We ran revPBE on In₃Sn [I4/mmm] and found that its volume is 29.1 Å³ per atom.
We ran DFT-PBEsol on ordered Mg₀.₅Zn₀.₅Al₂O₄ [F4̄3m] and found that its volume is 9.5 Å³ per atom.
We ran DFT-r2SCAN on ordered Sn₀.₃₇₅Si₀.₁₂₅Ge₀.₅ [P4̄3m] and found that its volume is 26.7 Å³ per atom.
When InGaAl2P4 [R3m] is calculated with PET-OMAD-S (machine-learned potential), the volume is 21.5 Å³ per atom.
When In2PAs [P-4m2] is calculated with DFT-PBEsol, the volume is 26.6 Å³ per atom.
When B3 BeSe is calculated with DFT-PBE, the volume is 17.4 Å³ per atom.
We ran PET-OMAD-S (machine-learned potential) on PdAuSn₂ [P3̄m1] and found that its volume is 20.9 Å³ per atom.
When chalcopyrite MgSnAs₂ is calculated with PET-OMat-S+D3(BJ) (machine-learned potential), the volume is 27.5 Å³ per atom.
When In₂Ga₂As₃N [Pm] is calculated with PET-MAD-S 1.6 (machine-learned potential), the volume is 22.0 Å³ per atom.
We ran SevenNet-0 (machine-learned potential) on Nb3In [Pm-3n] and found that its volume is 19.0 Å³ per atom. Experimentally, Nb3In (Pm-3n) has a volume of 18.64 Å³/atom (diffraction).
We ran DFT-PBEsol on ordered Cs₀.₅Rb₀.₅H [P4/mmm] and found that its volume is 28.6 Å³ per atom.
When ordered Hg₀.₂₅Zn₀.₇₅Te₀.₅Se₀.₅ [Cm] is calculated with DFT-PBEsol, the volume is 26.6 Å³ per atom.
When Al₄GeO₈ [C2/m] is calculated with rigid-ion Morse (force field), the volume is 9.6 Å³ per atom.
We ran GFN1-xTB (tight binding) on AlGa4P4Sb [Cm] and found that its volume is 23.2 Å³ per atom.
When simple cubic Si is calculated with PET-OMat-S (machine-learned potential), the volume is 16.1 Å³ per atom. Measurements on Si (Fd-3m) find a volume of 20.02 Å³/atom (diffraction).
We ran PBEsol+D3 on K₂Zn₆O₇ [P4₂/mnm] and found that its volume is 12.8 Å³ per atom. Experimentally, K2Zn6O7 (P42nm) has a volume of 13.20 Å³/atom (diffraction).
When ordered PbSn₀.₅Ge₀.₅Cl₄ [Pm] is calculated with DFT-PBE, the volume is 30.3 Å³ per atom.
When Sc₂InN₃ [I4/mmm] is calculated with DFT-PBE, the volume is 12.0 Å³ per atom.
When CaMg₂Bi₂ [P3̄m1] is calculated with DFT-PBE, the volume is 30.7 Å³ per atom. As measured, it has a volume of 29.57 Å³/atom (173 K, diffraction).
When Lu4S5O [C2] is calculated with DFT-r2SCAN, the volume is 21.6 Å³ per atom.
When Li₂N₂S₃O₃ [C2] is calculated with revPBE+D3(BJ), the volume is 13.5 Å³ per atom.
When MgGeSn₂O₆ [R3] is calculated with DFT-r2SCAN, the volume is 12.3 Å³ per atom.
When MgNiO₂ [R3̄m] is calculated with DFT-PBE, the volume is 9.4 Å³ per atom.
When ordered Hf₀.₅Zr₀.₂₅Ti₀.₂₅O₂ [I4̄] is calculated with DFT-PBE, the volume is 11.1 Å³ per atom.
When BiInSe₃ [R3m] is calculated with PBE+D3(BJ), the volume is 26.6 Å³ per atom.
We ran r²SCAN+rVV10 on BN [P6̄m2] and found that its volume is 8.8 Å³ per atom. In experiments on BN (F-43m), the volume is 5.91 Å³/atom (diffraction).
We ran WC on MnBi [P6₃/mmc] and found that its volume is 22.5 Å³ per atom. Measurements on it find a volume of 24.50 Å³/atom (diffraction).
When ordered Sr₀.₅Ca₀.₅TiO₃ [I4̄2m] is calculated with rigid-ion Morse (force field), the volume is 11.7 Å³ per atom.
When L10 PtFe is calculated with MEAM (force field), the volume is 13.3 Å³ per atom. Experimentally, it has a volume of 13.80 Å³/atom (diffraction).
When ZnSiO₃ [R3c] is calculated with DFT-r2SCAN, the volume is 8.4 Å³ per atom. Measurements on ZnSiO3 (C2/c) find a volume of 11.05 Å³/atom (diffraction).
We ran SevenNet-l3i5 (machine-learned potential) on Si₄Ge₃C [P4̄3m] and found that its volume is 18.7 Å³ per atom.
When GeSiO4 [C2221] is calculated with DFT-PBEsol, the volume is 14.6 Å³ per atom.